DFT results

Q: What does SevenNet-0 (machine-learned potential) give for CoPdSi<sub>2</sub> [P2<sub>1</sub>, No. 4]?
A: The average volume per atom is 12.6 Å3/atom.

Task: estimate the PET-OMat-S (machine-learned potential) result for Mn<sub>2</sub>Fe<sub>2</sub>Pt<sub>5</sub>Ni<sub>7</sub> [P2, No. 3].
Answer: average volume per atom 12.9 Å3/atom

Q: What does PBEsol give for δ1-MoN?
A: The average volume per atom is 9.9 Å3/atom.
As measured, MoN (P63mc) has a volume of 10.01 Å³/atom (diffraction).

Task: estimate the PET-OMat-S (machine-learned potential) result for ordered Hf<sub>0.4</sub>Zr<sub>0.6</sub>N [Immm, No. 71].
Answer: average volume per atom 11.9 Å3/atom

Q: What does PBEsol give for Sc<sub>3</sub>GaO<sub>6</sub> [R3, No. 146]?
A: The average volume per atom is 11.8 Å3/atom.

Q: What does PET-OMat-S+D3(BJ) (machine-learned potential) give for ZrSn<sub>3</sub>S<sub>8</sub> [P2/m, No. 10]?
A: The average volume per atom is 22.5 Å3/atom.

Q: What does r2SCAN give for La3NbO7 [Cmcm]?
A: The average volume per atom is 14.9 Å3/atom.
Experimentally, La3NbO7 (Cmcm) has a volume of 15.01 Å³/atom (diffraction).

Q: What does PET-OMAD-S (machine-learned potential) give for ordered In<sub>0.5</sub>Al<sub>0.5</sub>P [Cm, No. 8]?
A: The average volume per atom is 22.8 Å3/atom.

Task: estimate the MACE-MPA-0 (machine-learned potential) result for BaTiNi<sub>2</sub>Sb<sub>2</sub> [R3m, No. 160].
Answer: average volume per atom 23.0 Å3/atom

Task: estimate the PBEsol result for ordered InP<sub>0.6</sub>Sb<sub>0.4</sub> [R3m, No. 160].
Answer: average volume per atom 28.9 Å3/atom

Q: What does PBE give for NbWSi<sub>4</sub> [Cmmm, No. 65]?
A: The average volume per atom is 14.2 Å3/atom.

Q: What does rev-vdW-DF2 give for PbTiTe3 [R3m]?
A: The average volume per atom is 30.5 Å3/atom.

Q: What does SevenNet-0 (machine-learned potential) give for Mg<sub>3</sub>CdH<sub>6</sub>F<sub>2</sub> [Amm2, No. 38]?
A: The average volume per atom is 11.4 Å3/atom.

Q: What does PBEsol give for NbGe<sub>2</sub> [I4/mmm, No. 139]?
A: The average volume per atom is 15.9 Å3/atom.

Q: What does AM05 give for Ta<sub>3</sub>TiZn<sub>2</sub>Si<sub>2</sub> [Fmm2, No. 42]?
A: The average volume per atom is 15.0 Å3/atom.

Task: estimate the MACE-MPA-0+D3(BJ) (machine-learned potential) result for In<sub>2</sub>Ga<sub>2</sub>Te<sub>2</sub>SeS [Cm, No. 8].
Answer: average volume per atom 29.0 Å3/atom